First-principles data

Crystal & Symmetry & System & Functional & Atomic volume [Å3/atom] & experiment \\
\hline
orthorhombic MoIr$_{5}$ intermetallic & Cmmm, No. 65 & 16 GPa & HSE12s & 13.5 & - \\
tetragonal HfRh$_{2}$Cu intermetallic & P4/mmm, No. 123 & - & optPBE-vdW & 15.0 & - \\
Hg2Br3I & Cm & at 1 GPa & BEEF-vdW & 36.4 & - \\
orthorhombic PtSi & Pnma, No. 62 & uniaxially strained by +2% along [001] & vdW-DF-C09 & 15.3 & unstrained PtSi (Pnma): volume = 14.95 Å³/atom (diffraction) \\